Simulation summary

crystal  symmetry  system  experiment  functional  remark  result
hexagonal NbWS2Se2  P-6m2  -  -  r²SCAN+D3(BJ)  -  lattice constant a 3.316 Å; lattice constant c 12.54 Å
rhombohedral ZnSiP2  R3m  -  -  GGA-PBEsol  -  lattice constant a 3.775 Å; lattice constant c 18.40 Å
η-AuSn4  Ccce  -  a = 6.547, b = 11.757, c = 6.496 Å (X-ray diffraction, on the paper's own axes); AuSn4 (η, PtSn4 type, Aea2): density 9.2 g/cm³  GGA-PBE  -  lattice constant a 6.670 Å; lattice constant b 11.96 Å; lattice constant c 6.553 Å; density 8.534 g/cm³; mean distance to the nearest neighbour 2.906 Å; shortest distance between two atoms 2.906 Å
monoclinic MgMnO2  C2/m  -  -  r²SCAN  -  lattice constant a 5.232 Å; lattice constant b 3.050 Å; lattice constant c 5.327 Å
GeSi2  P3m1  Al substituting for Ge (site 2 of 2), 1 in 8  -  GGA-PBE  -  lattice constant a 3.927 Å; lattice constant c 9.664 Å; mean distance from the doped site to its 4 nearest neighbours 2.439 Å; change in volume per atom 0.568 %
tetragonal Mg6HgSn  P4/mmm  gallium on the tin site, site fraction 1/4  -  GGA-PBE  -  lattice constant a 4.437 Å; lattice constant c 8.912 Å; mean distance from the doped site to its 12 nearest neighbours 3.112 Å; change in volume per atom -0.994 %
triclinic SiGe  P1  magnesium on the silicon site (site 3 of 6), site fraction 1/12  -  GGA-PBE  -  lattice constant a 3.991 Å; lattice constant b 6.887 Å; lattice constant c 10.65 Å; mean distance from the doped site to its 4 nearest neighbours 2.601 Å; change in volume per atom 2.489 %
monoclinic W4Se5Te3  Cm  niobium on the tungsten site (site 1 of 4), site fraction 1/8  -  rVV10  -  lattice constant a 27.70 Å; lattice constant b 3.467 Å; lattice constant c 6.000 Å; mean distance from the doped site to its 6 nearest neighbours 2.626 Å; change in volume per atom 0.592 %
wurtzite AlN  P63mc  C substituting for N, 2.78% C  -  GGA-PBEsol  -  lattice constant a 3.124 Å; lattice constant c 4.975 Å; mean distance from the doped site to its 4 nearest neighbours 1.955 Å; change in volume per atom 0.498 %
orthorhombic Co2C  -  nitrogen on the carbon site, 25% N-doped, under +3.6% (001) epitaxial strain  -  GGA-PBE  -  lattice constant a 4.516 Å; lattice constant b 4.519 Å; lattice constant c 2.790 Å; mean distance from the doped site to its 6 nearest neighbours 1.899 Å; change in volume per atom 0.068 %
BiNb2SbS4  P-3m1  Br substituting for S (site 2 of 2), 1 in 16  -  GGA-PBE  -  lattice constant a 3.384 Å; lattice constant c 17.68 Å; mean distance from the doped site to its 3 nearest neighbours 2.659 Å; change in volume per atom 1.270 %
rhombohedral In2GaAlP4  R3m  mercury on the aluminum site, site fraction 1/4  -  GGA-PBE  -  lattice constant a 4.061 Å; lattice constant c 40.09 Å; mean distance from the doped site to its 4 nearest neighbours 2.562 Å; change in volume per atom 1.250 %
rhombohedral LiGaAsI  R3m  cadmium on the lithium site, doped with 14.3% cadmium  -  GGA-PBE  -  lattice constant a 4.180 Å; lattice constant c 22.68 Å; mean distance from the doped site to its 4 nearest neighbours 2.834 Å; change in volume per atom 3.099 %
hexagonal Mn3Ni3AsP2  P-6  aluminum on the nickel site, site fraction 1/9  -  GGA-PBE  not the ground state  lattice constant a 6.023 Å; lattice constant c 3.454 Å; mean distance from the doped site to its 4 nearest neighbours 2.418 Å; change in volume per atom 0.798 %
cubic K2MgZnF6  Fm-3m  -  -  r²SCAN  -  lattice constant a 8.026 Å
trigonal InGaAlSb3  P3m1  -  -  r²SCAN  -  lattice constant a 4.450 Å; lattice constant c 10.90 Å
Ta2BP  R-3m  -  -  r²SCAN  -  lattice constant a 3.360 Å; lattice constant c 17.32 Å
monoclinic TaSnSe4  P2/m  -  -  PBE+D3(BJ)  -  lattice constant a 5.902 Å; lattice constant b 3.628 Å; lattice constant c 6.765 Å; density 7.058 g/cm³; mean distance to the nearest neighbour 2.620 Å; β of the conventional cell 91.25 °
rhombohedral SnCSi6  R3m  antimony on the carbon site, site fraction 1/4  -  GGA-PBE  -  lattice constant a 7.687 Å; lattice constant c 9.401 Å; mean distance from the doped site to its 4 nearest neighbours 2.729 Å; change in volume per atom 5.146 %
tetragonal InLiO  P4/mmm  -  -  LDA  -  lattice constant a 2.932 Å; lattice constant c 4.424 Å; density 6.016 g/cm³; mean distance to the nearest neighbour 2.119 Å; shortest distance between two atoms 2.073 Å
tetragonal PbSrTi2O6  P4mm  -  -  GGA-PBE  -  lattice constant a 3.929 Å; lattice constant c 8.181 Å
In2Al3As4Sb  Cm  Se substituting for As (site 4 of 4), 1 in 12  -  GGA-PBE  -  lattice constant a 7.406 Å; lattice constant b 4.270 Å; lattice constant c 17.50 Å; mean distance from the doped site to its 4 nearest neighbours 2.649 Å; change in volume per atom 0.939 %
rhombohedral Ge3Si  R3m  -  -  GGA-PBEsol  -  lattice constant a 3.975 Å; lattice constant c 19.46 Å
orthorhombic ZrTiO4  Pmn21  -  ZrTiO4 (orthorhombic, Pbcn): density 5.15 g/cm³ (theoretical density from unit cell)  GGA-PBE  -  lattice constant a 3.933 Å; lattice constant b 6.281 Å; lattice constant c 9.355 Å; density 2.918 g/cm³; mean distance to the nearest neighbour 1.900 Å; shortest distance between two atoms 1.803 Å
CrB-type NbB  Cmcm  -  a = 3.298, b = 8.724, c = 3.166 Å (diffraction, on the paper's own axes)  GGA-PBEsol  -  lattice constant a 3.277 Å; lattice constant b 8.692 Å; lattice constant c 3.152 Å
rhombohedral LaOF  -  -  a = 4.052, c = 20.211 Å (powder X-ray diffraction)  r²SCAN  -  lattice constant a 4.049 Å; lattice constant c 20.22 Å
γ-ZnCl2  -  gallium on the zinc site, site fraction 1/8  -  PBE+D3(BJ)  -  lattice constant a 3.711 Å; lattice constant c 10.69 Å; mean distance from the doped site to its 4 nearest neighbours 2.449 Å; change in volume per atom 2.112 %
tetragonal HfZrO4  I41/a  -  -  GGA-PBE  -  lattice constant a 5.108 Å; lattice constant c 10.52 Å; density 8.074 g/cm³; mean distance to the nearest neighbour 2.074 Å; shortest distance between two atoms 2.073 Å
monoclinic In8Se5S3  Cm  -  -  PBE+D3(BJ)  -  lattice constant a 16.54 Å; lattice constant b 3.968 Å; lattice constant c 13.73 Å; density 5.242 g/cm³; mean distance to the nearest neighbour 2.586 Å; β of the conventional cell 97.61 °
trigonal GaAlP2  P3m1  selenium on the phosphorus site (next to 3 Al and 1 Ga), doped with 5.56% selenium  -  GGA-PBEsol  -  lattice constant a 3.865 Å; lattice constant c 6.341 Å; mean distance from the doped site to its 4 nearest neighbours 2.522 Å; change in volume per atom 1.026 %
rhombohedral ScIn2GaO6  R3  silicon on the gallium site, site fraction 1/4  -  GGA-PBE  -  lattice constant a 5.373 Å; lattice constant c 14.45 Å; mean distance from the doped site to its 6 nearest neighbours 1.858 Å; change in volume per atom -0.327 %
tetragonal PbSiGe2  P-4m2  -  -  GGA-PBEsol  -  lattice constant a 4.146 Å; lattice constant c 6.014 Å; density 6.114 g/cm³; mean distance to the nearest neighbour 2.508 Å; mean distance from Ge to its 4 nearest neighbours 2.566 Å